First-principles data

crystal  space group  case  method  volume [Å³/atom]  measured
Cd5HgSe2Te4  #5  -  r2SCAN+D3(BJ)-ATM  32.6  -
Sr6SbAs2Br3  #12  -  PET-OMat-S+D3(BJ) (machine-learned potential)  33.5  -
Sr2CuO3  #71  (010) plane strained biaxially by -2%  r²SCAN  14.1  unstrained Sr2CuO3 (Immm): volume = 14.54 Å³/atom (diffraction)
alpha-Bi2SeO5  Aem2  -  PET-OMat-S+D3(BJ) (machine-learned potential)  16.1  volume = 15.91 Å³/atom (293 K, diffraction)